GGA-PBEsol predicts that a neutral Sc vacancy in Mg9LaSc2 [C2/m] (36-atom cell, from the pure elements) has a formation enthalpy of 1.66 eV.

GGA-PBEsol gives neutral copper in an interstitial position (Cu_{i}) in ThCaLi2Te4 [P2/m] (32-site supercell, all Δμ = 0 relative to the elemental phases) a formation enthalpy of 0.67 eV.

r2SCAN+rVV10 predicts that an iridium substitutional on vanadium (Ir_{V}) in alpha-V2O5 (1/8 substitution) has a total spin moment ms of the cell of 2 Bohr magnetons and a highest spin magnetic moment among all atomic sites of 0.759 Bohr magnetons.

TM gives a SnNa4Se4(001) slab [P-421c] (thickness t = 10.9 Å) (remark: doubtful: it includes the strain energy of another functional's geometry) a surface energy per unit area of 0.39 J m-2.

HSE12s gives Zn2Rh4CdGe [P4/mmm] a calculated bandgap of 0.00 eV.

r²SCAN gives a Mo3TaCN(100) slab [Imm2] (thickness t = 8.5 Å) an average nearest-neighbour interatomic distance of 2.083 angstrom, a slab thickness between the outermost nuclei of 6.919 angstrom and a minimum interatomic distance of 2.013 angstrom.

HSE06 predicts that TaLaO4 [Cmc21] has an average volume per atom of 13.7 Å³ per atom. Experiment gives it a volume of 13.63 Å³/atom (diffraction).

GGA-PBEsol gives NbHg2F6 [P-31m] a bulk elastic modulus of 30 GPa.

LDA gives neutral hydrogen in an interstitial position (H_{i}) in alpha-cristobalite GeO2 (germanium-rich, 24 atoms/cell) (remark: doubtful: it includes the strain energy of another functional's geometry) a formation enthalpy of 0.90 eV.

SevenNet-l3i5 (machine-learned potential) gives CrBaS3 [P63/mmc] a C11 of 66.67 GPa, a C12 of 35.58 GPa, a C13 of 24.59 GPa, a C33 of 66.57 GPa and a C44 of -4.30 GPa.

MACE-MPA-0 (machine-learned potential) gives Al3In2P5 [C2] a lowest zone-center optical phonon frequency (negative if imaginary) of 88.34 cm-1.

HSE06 predicts that the (100) surface of LaFeSi2 [Cmcm] (8.2 Å film) has a density of states within about 0.2 eV of the Fermi energy of 0.300 states/eV per atom, a spin polarization ratio near the Fermi energy of 28.86 % and a highest spin magnetic moment among all atomic sites of 2.968 Bohr magnetons.

r²SCAN predicts that In3Cu8Hf [Cm] has a density of states within about 0.4 eV of the Fermi energy of 0.260 states/eV per atom.

HSE06 gives a neutral carbon-site vacancy (VC) (site 3 of 6) in Si2C3 [Cm] (silicon-rich, 50 atoms/cell) a formation enthalpy of 4.27 eV.

r²SCAN gives La8Ge5Bi [I-4] a cell parameter a of 9.500 angstrom and a c-axis length of 9.440 angstrom.

r²SCAN predicts that an InTi5(010) slab [Amm2] (thickness t = 8.8 Å) has a work function Φ of 3.34 eV.